{"formula": "fluorite cadmium fluoride", "sg": "Fm-3m", "case": "under uniaxial strain of -2.25% in the [111] direction, other dimensions fixed", "xc": "rev-vdW-DF2", "theoretical E_gap [eV]": 2.94, "experiment": "unstrained CdF2 (Fm-3m): band gap = 7.8 eV (an indirect gap, at an unstated temperature)"}
{"formula": "ZrNBr", "sg": "Pmmn", "xc": "DFT-LDA", "V/N [Å^3/atom]": 20.5, "experiment": "volume = 21.37 Å³/atom (diffraction)"}
{"formula": "Ga4Se3S5", "sg": "P1", "xc": "r2SCAN meta-GGA", "electron effective mass [mₑ]": 0.31}
{"formula": "Si3GeSn2", "sg": "I-4m2", "xc": "PET-OMat-S (machine-learned potential)", "V/N [Å^3/atom]": 25.9}
{"formula": "HfThBr8", "sg": "I-4m2", "xc": "DFT (PBEsol)", "static k value": 13.4}
{"formula": "wurtzite magnesium telluride", "case": "ε_[11-20] = -2%, uniaxial", "xc": "DFT-LDA", "energy relative to the unstrained structure [meV atom⁻¹]": 1.408, "uniaxial tensile stress (negative in compression) [GPa]": -0.699}
{"formula": "MgSnBr6", "sg": "R-3", "case": "biaxially strained by +3% in the (0001) plane, cell otherwise fixed", "xc": "r2SCAN meta-GGA", "average nearest-neighbor distance ⟨d_NN⟩ [Å]": 2.664, "smallest first-neighbour distance of tin [Å]": 2.655, "distance from Sn to its farthest first-shell neighbor [Å]": 2.655}
{"formula": "InNiBi", "sg": "F-43m", "case": "on the lattice of InNiSb", "xc": "DFT-LDA", "theoretical E_gap [eV]": 0.00}
{"formula": "B2 TiCu", "xc": "TPSS", "remark": "doubtful: a missing or small moment may come from starting with too little spin, or none", "density of states within about 0.2 eV of the Fermi energy [states/eV per atom]": 1.879, "average v_F [10⁵ m/s]": 1.975}
{"formula": "1T-hafnium diselenide", "case": "ε_[11-20] = -2.4%, uniaxial", "xc": "DFT-LDA", "energy relative to the unstrained structure [meV atom⁻¹]": 5.243, "uniaxial tensile stress (negative in compression) [GPa]": -2.748}
{"formula": "YHfPdCu", "sg": "F-43m", "xc": "r²SCAN+D3(BJ)-ATM", "V/N [Å^3/atom]": 19.0}
{"formula": "VAu7", "sg": "Fm-3m", "case": "in the unit cell of VRh7", "xc": "DFT (PBEsol)", "remark": "without LO-TO splitting", "ω_max(Γ) [cm⁻¹]": 303}